Calculated properties

In experiments on Lu2ZnS4 (Pnma), the band gap is 3.7 eV (olivine type). DFT-HSE06 gives Lu2ZnS4 in Pnma a theoretical bandgap energy of 3.39 eV.

Experiment gives ThNCl (P4/nmm) a band gap of 3.79 eV (UV-vis diffuse reflectance). DD-r2SCANH with spin-orbit coupling predicts that ThNCl (thorium nitride chloride) in P4/nmm has a theoretical bandgap energy of 4.10 eV.

Experimentally, LiNbO3 (R3c) has an optical gap of 3.91 eV (UV absorption edge at an absorption coefficient of 20 cm-1). HSE06+D3 gives ilmenite-type LN a theoretical bandgap energy of 5.60 eV.

G0W0 with spin-orbit coupling gives CdZrN₂ in P3m1 a theoretical bandgap energy of 2.18 eV.

DD-r2SCANH with spin-orbit coupling predicts that CdAsP in I212121 has a theoretical bandgap energy of 1.25 eV.

HSEsol predicts that MgGeAs2 in I-42d has a theoretical bandgap energy of 1.57 eV.

optB86b-vdW gives NbMoSe₄ in Cm a theoretical bandgap energy of 0.00 eV.

r2SCAN+rVV10 gives Ca₂Al₃O₆F in P1̄ a theoretical bandgap energy of 5.24 eV.

DFT-r2SCAN gives Th3Pt in Cmcm a theoretical bandgap energy of 0.00 eV.

DFT-HSE06 gives SrLa4Al4TiO15 in Pmma a theoretical bandgap energy of 3.74 eV.

DFT-HSE06 gives ordered In₀.₇₅Ga₁.₂₅O₃ in Ia3̄d a theoretical bandgap energy of 3.41 eV.

DD-RSH-CAM with spin-orbit coupling gives antiperovskite lithium oxybromide in Pm3̄m a theoretical bandgap energy of 7.65 eV.

DFT-HSE06 predicts that Mg₂Ga₂S₅ in P3̄m1 has a theoretical bandgap energy of 2.29 eV.

r2SCANh gives Al2SiTe in I-42d a theoretical bandgap energy of 1.70 eV.

DFT-r2SCAN predicts that BaSr2O3 in P-3m1 has a theoretical bandgap energy of 3.18 eV.

In the lab, Ba3GeO (Pnma) shows a band gap of 0.58 eV (orthorhombic inverse perovskite, ceramic, 300 K, diffuse reflectance). DFT-HSE06 predicts that inverse perovskite Ba₃GeO in Pnma has a theoretical bandgap energy of 0.64 eV.